Calculated properties

Compound & Symmetry & Case & Functional & V/N [Å³ per atom] & experiment \\
\hline
Al$_{5}$As$_{3}$N$_{2}$ & R3m, rhombohedral & 3 GPa & PET-OMat-S (machine-learned potential) & 17.2 & - \\
Pd$_{2}$Pt & P$\bar{3}$m1, trigonal & - & HISS+SOC & 14.9 & - \\
silicon tetrabromide (SiBr$_{4}$) & I$\bar{4}$2m, tetragonal & - & rev-vdW-DF2 & 33.7 & SiBr4 (P21/c): volume = 33.91 Å³/atom (147 K, diffraction) \\
Mg2AsP7 & P1 & +2% biaxial strain in the (001) plane & LDA & 20.0 & - \\
AlAsNi$_{6}$ & P4/mmm, tetragonal & - & PET-OMat-S (machine-learned potential) & 11.3 & - \\
InPtTi & P6$_{3}$/mmc, hexagonal & - & LDA & 16.6 & - \\
BePbS$_{4}$Zn$_{2}$ & I$\bar{4}$2m, tetragonal & - & PET-OMat-S (machine-learned potential) & 21.3 & - \\
ordered Hf$_{0.75}$Ti$_{0.25}$N & Cmmm, orthorhombic & - & LDA & 10.7 & - \\
Hf$_{2}$SSe$_{5}$Zr & P3m1, trigonal & 1.5 GPa & r2SCAN+rVV10 & 23.9 & - \\
Al$_{6}$Cu$_{2}$Pt$_{3}$Rh & I4mm, tetragonal & -2% equibiaxial strain in (001) & PBEsol & 13.6 & - \\
ordered Tl$_{2}$Sb$_{0.5}$As$_{0.5}$Bi & I$\bar{4}$, tetragonal & - & HSE06 & 37.1 & - \\
Cu$_{2}$In$_{2}$SbSn & P$\bar{4}$m2, tetragonal & - & rVV10 & 23.4 & - \\
ordered In$_{0.5}$Ga$_{0.5}$As$_{0.75}$Sb$_{0.25}$ & P3m1, trigonal & 0.5 GPa & GFN1-xTB (tight binding) & 26.4 & - \\
Al$_{2}$InP$_{3}$ & I$\bar{4}$m2, tetragonal & under uniaxial strain of +2% in the [001] direction & PBEsol & 22.1 & - \\
AuCuGe$_{2}$Sr & I$\bar{4}$m2, tetragonal & - & HSE06 & 20.1 & - \\
CsS$_{2}$Sc & R3m, rhombohedral & - & LDA & 24.2 & - \\